SnRhS in P2₁/c, #14
functional: r2SCAN meta-GGA
avg. distance from Sn to its 4 NNs: 2.652 Å

MoNbAs₂ in Imm2, #44, 1/1 SL
functional: HSE06 hybrid DFT
polycrystalline transverse sound velocity: 3.649 km/s
Debye temperature ΘD from the average sound velocity: 474.4 K

Ir₂NbTiSiGe in P-6m2, #187, 2/2 SL
functional: r2SCAN meta-GGA
V/N: 14.9 Å3/atom

NiTi₃ in Pm-3n, #223
functional: WC
remark: doubtful: it includes the strain energy of another functional's geometry
formation enthalpy: -0.22 eV atom⁻¹

ZnPd₂Ag₂Sr₂Ge₃ in P-4m2, #115, 1/1 SL
functional: PET-OMAD-S (machine-learned potential)
elastic stiffness constant C44: 34.38 GPa
highest Gamma-point phonon wavenumber of the calculated cell: 212.9 cm^-1
isotropic Poisson ratio (VRH): 0.347
polycrystalline longitudinal elastic wave velocity vl: 3.992 km/s
polycrystalline transverse sound velocity: 1.934 km/s
Debye temperature ΘD from the average sound velocity: 238.3 K

Pb₂MgCaP₄ in I-4, #82, 3/3 SL
functional: HSE06 hybrid DFT
D_calc: 4.396 g/cm³
mean nearest-neighbor separation: 2.620 Å
unit cell dimension a: 6.200 Å
c lattice constant: 35.54 Å
avg. distance from Mg to its 4 NNs: 2.598 Å
avg. distance from Ca to its 4 NNs: 2.784 Å

SnInSrH in P3m1, #156
functional: DFT (PBEsol)
V/N: 23.7 Å3/atom

Y₂SrSe₂S₂ in P2/m, #10, 3/3 SL
functional: r2SCAN meta-GGA
directionally averaged hole effective mass (harmonic mean): 0.769 m_e

KRbGd2Se2S2 in P2/m, 1 + 1 superlattice
functional: HSE06 hybrid DFT
total magnetic moment per atom: 1.75 μB/atom

Al₄CuCoTi₄ in P4mm, #99, 2/2 SL
functional: MACE-MPA-0 (machine-learned potential)
B0: 135 GPa

SnAu₃ in Imm2, #44
functional: PET-MAD-S 1.6 (machine-learned potential)
Debye temperature ΘD from the average sound velocity: 108.3 K

V₂BiInO₈ in I-4, #82, 1/1 SL
functional: HSE06+BSE
binding energy E_bind of the lowest momentum-direct exciton: 0.699 eV
lowest bright exciton energy: 2.828 eV
strong-absorption onset (α = 10 μm⁻¹): 2.776 eV
reflectivity R(λ = 589 nm): 20.70 %
refractive index at 589 nm: 2.670

SrPtSn2Ge in I4mm
functional: HSE06 hybrid DFT
theoretical electronic band gap: 0.00 eV

CuAlPd₂ in P4/mmm, #123, 1/1 SL
functional: rev-vdW-DF2
theoretical electronic band gap: 0.00 eV

zircon scandium vanadate
functional: HSE06+BSE
binding energy E_bind of the lowest momentum-direct exciton: 0.527 eV
BSE refractive index at 589 nm: 2.304

HgAsP in I2₁2₁2₁, #24
functional: DFT (PBEsol)
formation enthalpy: 0.06 eV atom⁻¹

ordered Al₀.₅Ga₀.₅Te in P4/mmm, #123, 3/3 SL
functional: DFT-LDA
density of states within about 0.4 eV of the Fermi energy: 0.423 states/eV per atom

TlNb₃ in Pm-3n, #223
functional: DFT (PBEsol)
V/N: 18.4 Å3/atom
expt.: volume = 18.58 Å³/atom (diffraction)

rock-salt InAs in Fm-3m
functional: DFT (PBEsol)
V/N: 22.6 Å3/atom
expt.: InAs (F-43m): volume = 27.79 Å³/atom (diffraction)

Al₂CuTi₂ in I4mm, #107
functional: r2SCAN meta-GGA
V/N: 15.0 Å3/atom

tetragonal zircon BVO in I4₁/amd, #141
functional: r2SCAN meta-GGA
formation enthalpy: -2.15 eV atom⁻¹

CoTi in Pm-3m, #221
functional: DFT (PBEsol)
theoretical electronic band gap: 0.00 eV
expt.: band gap = 0 eV (a metal, no gap)

ordered Pd₃Se₀.₅S₀.₅ in C2/m, #12, 2/2 SL
functional: PET-MAD-S 1.6 (machine-learned potential)
B0: 108 GPa

NaPoS₂ in I4₁/amd, #141
functional: r2SCAN meta-GGA
formation enthalpy: -0.61 eV atom⁻¹